Computed values

| formula | space group | system | lab value | theory | remark | result |
|---|---|---|---|---|---|---|
| ordered Hf0.5Zr0.5S2 | - | two-dimensional (2D) nanosheet, both in-plane lattice constants changed by +3% | - | LAK | - | ionization energy 7.03 eV |
| rhombohedral magnesium nickel oxide (MgNiO2) | #166 | (0001) biaxial strain, ε∥ = +2.4%, ε⊥ = 0 | - | DFT-PBEsol | - | mean electron mass 1.79 m_e |
| monoclinic Al3GaB2As6 | #8 | -1.5% biaxial strain parallel to (001) | - | DFT (LDA) | - | mean electron mass 0.22 m_e |
| orthorhombic cesium lead cadmium bromide (Cs2PbCdBr6) | #25 | - | - | DFT-PBE | - | hole mass (harmonic mean over directions) 0.413 m_e |
| monoclinic cuprous chromite | #12 | (001) biaxial strain, ε∥ = +1%, ε⊥ = 0 | CuCrO2 (R-3m): ordered moment 2.8 μB (for Cr, give or take 0.2, the largest moment of an elliptical helix, at 5 K, by neutron diffraction, on a single crystal) | DFT-HSE06 | - | largest spin moment on one atom 2.884 μB |
| Ta2Nb2WP5 | R-3m | - | - | DFT-PBE | - | volume 16.2 Å³/atom |
| B2 HgCa | - | - | - | PET-OMAD-S (machine-learned potential) | - | bulk modulus 39 GPa |
| rhombohedral silver dysprosium sulfide (AgDyS2) | #166 | - | - | DFT-PBE | - | net moment 1.25 μB/atom |
| tetragonal intermetallic FePd6Au | #123 | - | - | DFT-PBEsol | - | net moment 0.59 μB/atom |
| tetragonal Ag2K2SeTe | #99 | -1% biaxial strain parallel to (001) | - | DFT-HSE06 | - | calculated smallest direct gap 1.232 eV |
| tin monoxide | - | two-dimensional (2D) nanosheet, εxx = +4.8%, other strain components zero, x ∥ shortest lattice vector | - | DFT-r2SCAN | doubtful | hole mass (harmonic mean over directions) 3.528 m_e |
| orthorhombic ordered Sn0.5Si0.5O2 | #65 | +1.5% biaxial strain parallel to (010) | - | DFT-PBEsol | - | calculated band gap 1.71 eV |
| beta-cesium chloride | - | +1% biaxial strain parallel to (001) | unstrained CsCl (Pm-3m): band gap 8.4 eV (approximate, exciton absorption not clearly separated, optical absorption) | PBEsol+SOC | - | calculated band gap 4.78 eV |
| NbZrP | Pnma | - | a = 6.886, b = 3.571, c = 8.337 Å (diffraction, on the paper's own axes) | DFT-PBE | - | density 6.794 g/cm³; mean distance to the nearest neighbour 2.622 Å; lattice constant a 6.779 Å; lattice constant b 3.489 Å; lattice constant c 8.891 Å; mean distance from the Zr site to its 12 nearest neighbours 2.965 Å |
| monoclinic ordered Ge0.5Si0.5O2 | #4 | - | - | DFT (LDA) | - | calculated band gap 4.05 eV |
| trigonal PbSi7C4Ge4 | #156 | - | - | PET-OMAD-S (machine-learned potential) | without LO-TO splitting | top optical phonon 734 cm-1 |
| In2AsSb | Pmc21 | - | - | DFT (LDA) | doubtful: it includes the strain energy of another functional's geometry | energy relative to the P3m1 order -10.90 meV/atom |
| rhombohedral LuAP | #160 | -3% biaxial strain parallel to (0001) | - | DFT-PBEsol | - | calculated smallest direct gap 3.706 eV |
| tetragonal thallium gallium arsenide (TlGaAs2) | #123 | - | - | SCAN | doubtful: it relaxed to a cell whose proportions differ from the given one's by over 8% | volume 22.1 Å³/atom |
| MnCo2 | Fd-3m | - | - | DFT-PBEsol | - | volume 11.6 Å³/atom |
| trigonal magnesium cadmium oxide (MgCd2O3) | #156 | - | - | RPBE | doubtful: it includes the strain energy of another functional's geometry | energy of formation -1.38 eV/atom |
| monoclinic SnCd4SiO8 | #10 | in the unit cell of Cu4SnSiO8 | - | DFT-PBE | doubtful: the result may have an error that comes from the set-up or the analysis | mean distance from the Cd site to its first shell of neighbours 2.189 Å |
| monoclinic ordered Sn0.625Si0.375 | #8 | - | - | DFT-r2SCAN | - | energy of formation 0.16 eV/atom |
| WC-type niobium nitride | - | under uniaxial strain of +0.5% in the [0001] direction | unstrained NbN (B1 (NaCl), Fm-3m): density 8.43 g/cm³; unstrained NbN (WC type, P-6m2): a = 2.95, c = 2.772 Å (N-deficient, NbN0.80-NbN0.90) | DFT (LDA) | - | lattice constant a 2.917 Å; lattice constant c 2.854 Å; density 8.444 g/cm³; mean distance to the nearest neighbour 2.207 Å; shortest distance from Nb to its first shell of neighbours 2.207 Å; longest distance from Nb to its first shell of neighbours 2.207 Å |